Computed values

Formula	Symmetry	System	Functional	Remark	Result	experiment
Fe$_{2}$CoPd	P4/mmm, #123	(110) surface, slab thickness = 3.8 Å	revPBE	-	total magnetic moment per atom 2.00 μ_B/atom	-
wurtzite aluminium antimonide	P6$_{3}$mc, #186	Ge-on-Al substitution, 12.5% Ge doping	GGA-PBE	-	cell length a 4.416 angstrom; c-axis length 7.224 angstrom; ⟨d⟩ from the doped site to its 4 NNs 2.766 angstrom; per-atom volume change ΔV/V$_{0}$ 0.804 %	-
TiP-type HfP	P63/mmc	-	PET-OMat-S (machine-learned potential)	-	atomic volume 18.0 A^3/atom	-
Ga$_{2}$BAsSb$_{2}$	Imm2, #44	(100) surface, slab thickness = 4.0 Å	LDA	-	surface energy γ 0.53 J m⁻²	-
Sc$_{4}$AlInN$_{6}$	Pm, #6	-	WC	doubtful	electron effective mass 0.39 mₑ	-
orthorhombic Ca$_{3}$NAs	-	-	GGA-PBE	-	atomic volume 21.7 A^3/atom	volume = 21.45 Å³/atom (diffraction)
CrP	P63/mmc	-	LDA	-	atomic volume 11.6 A^3/atom	CrP (Pnma): volume = 12.47 Å³/atom (diffraction)
Ga$_{2}$AlP$_{3}$	P3m1, #156	neutral Ga vacancy (site 3 of 4), 48-site supercell	GGA-PBEsol	doubtful: the moment doesn't fit the electron count, so bands are partly filled on this k-mesh	M$_{tot}$ per cell 0.779 μB; largest single-site spin moment (m$_{max}$) 0.165 μB	-
HfNbN2	P-6m2	(11-20) surface, 4.6 Å film	PET-OMat-S (machine-learned potential)	-	surface energy γ 2.10 J m⁻²	-
CdCl2-type cadmium(II) bromide	R-3m, #166	freestanding sheet, 3-layer slab	r2SCAN+D4	-	IP 7.59 eV	-
AlBNP	P-6m2, #187	-	PBE+D3(BJ)	-	cell length a 3.163 angstrom; c-axis length 6.489 angstrom; density ρ 2.445 g cm⁻³; avg. NN distance r$_{NN}$ 1.826 angstrom; mean P–neighbor distance (3 nearest neighbors) 1.826 angstrom	-
Al4As3P	P-43m	-	GFN1-xTB (tight binding)	-	bulk modulus B 68 GPa	-
TiAu	-	film, in (110) orientation,, slab thickness of about 7 Å	GGA-PBE	-	work function Φ 4.04 eV	-
LiAuF$_{6}$ (lithium hexafluoroaurate)	R-3, #148	Cd-on-Au substitution, 1 out of 4	GGA-PBEsol	-	calculated maximum gap around the Fermi energy 1.391 eV; calculated E$_{LUMO}$ − E$_{HOMO}$ 0.000 eV	-
CaPdBr$_{6}$	R-3, #148	Pt-on-Pd substitution, 1 out of 4	GGA-PBE	-	calculated maximum gap around the Fermi energy 0.697 eV; calculated E$_{LUMO}$ − E$_{HOMO}$ 0.697 eV	-
Co$_{3}$Pd$_{2}$	I4/mmm, #139	-	MACE-MPA-0 (machine-learned potential)	-	enthalpy of formation 0.05 eV/atom	-
L10 NiFe	P4/mmm	(101) surface, 12.1 Å film	GGA-PBEsol	-	total magnetic moment per atom 1.63 μ_B/atom	-
Ni$_{2}$Al$_{5}$	R-3m, #166	-	EAM (force field)	-	modulus of rigidity (Hill average) 49.41 GPa; VRH Young's modulus 129.9 GPa; single-crystal elastic constant C11 183.6 GPa; single-crystal elastic constant C12 81.89 GPa; single-crystal elastic constant C13 76.79 GPa; single-crystal elastic constant C33 212.0 GPa	-
Zn$_{6}$Se$_{2}$STe$_{3}$	P31m, #157	-	AM05	-	electron effective mass 0.10 mₑ	-
ordered In$_{0.4}$Al$_{0.6}$Sb	P1, #1	-	HSEsol	-	calculated maximum gap around the Fermi energy 0.970 eV; calculated E$_{LUMO}$ − E$_{HOMO}$ 0.970 eV	-
NbTiS$_{4}$	P-6m2, #187	neutral Nb vacancy, 24-site supercell	r2SCAN+D3(BJ)	-	near-Fermi-level density of states (DOS, window half-width ≈ 0.4 eV) 0.433 states/eV per atom	-
CaCoAuAl9	P-6m2	Si substituting for Al (10-fold site), 1 in 18	GGA-PBEsol	-	cell length a 8.035 angstrom; c-axis length 3.850 angstrom; ⟨d⟩ from the doped site to its 10 NNs 2.741 angstrom; per-atom volume change ΔV/V$_{0}$ -0.747 %	-
Si4Ge3C	P-43m	-	r²SCAN	doubtful: it includes the strain energy of another functional's geometry	mixing enthalpy with respect to F-43m SiC and F-43m SiGe 285.5 meV atom⁻¹	-
Ga2Al2P3As	Pm	-	GGA-PBEsol	-	mean Ga–neighbor distance (4 nearest neighbors) 2.383 angstrom	-
PbSe (lead(II) selenide)	Cmcm, #63	freestanding sheet, 4-layer slab	rev-vdW-DF2	-	energy of cleavage 0.44 J m⁻²	-
BaInBO$_{3}$F$_{2}$	P-62c, #190	Zn-on-B substitution, 1 out of 6	r²SCAN	-	M$_{tot}$ per cell 1 μB; largest single-site spin moment (m$_{max}$) 0.191 μB	-
TeCrO6	No. 6	-	PBE+D3(BJ)	-	cell length a 3.868 angstrom; b 6.133 angstrom; c-axis length 5.236 angstrom; density ρ 3.951 g cm⁻³; avg. NN distance r$_{NN}$ 1.725 angstrom; cell angle beta (conventional cell) 111.2 °	-
ordered Sn$_{0.5}$Ge$_{0.5}$O$_{2}$	-	film, in (001) orientation,, ~8 Å thick ({101} of the parent tetragonal lattice), outermost O replaced by Se	GGA-PBEsol	-	E$_{vac}$ − E$_{CBM}$ 5.29 eV	-
TiSi (titanium monosilicide)	Cmmm, #65	-	GGA-PBEsol	-	cell length a 3.621 angstrom; b 4.113 angstrom; c-axis length 3.790 angstrom; density ρ 4.470 g cm⁻³; avg. NN distance r$_{NN}$ 2.621 angstrom; separation of the closest pair of atoms 2.621 angstrom	TiSi (FeB type, Pnma): density = 4.34 g/cm³
BaEuO2	P4/mmm	-	PBE+D4+U	-	total magnetic moment per atom 1.75 μ_B/atom	-
Zr$_{3}$Se$_{2}$S$_{4}$	P-1, #2	freestanding sheet, 1L nanosheet	vdW-DF-C09	-	E$_{vac}$ − E$_{CBM}$ 5.26 eV	-
ordered Cd$_{0.5}$Zn$_{0.5}$SnO$_{3}$	R3, #146	In-on-Zn substitution, 1 out of 4	MACE-MPA-0 (machine-learned potential)	-	substitution energy E$_{sub}$ -0.42 eV	-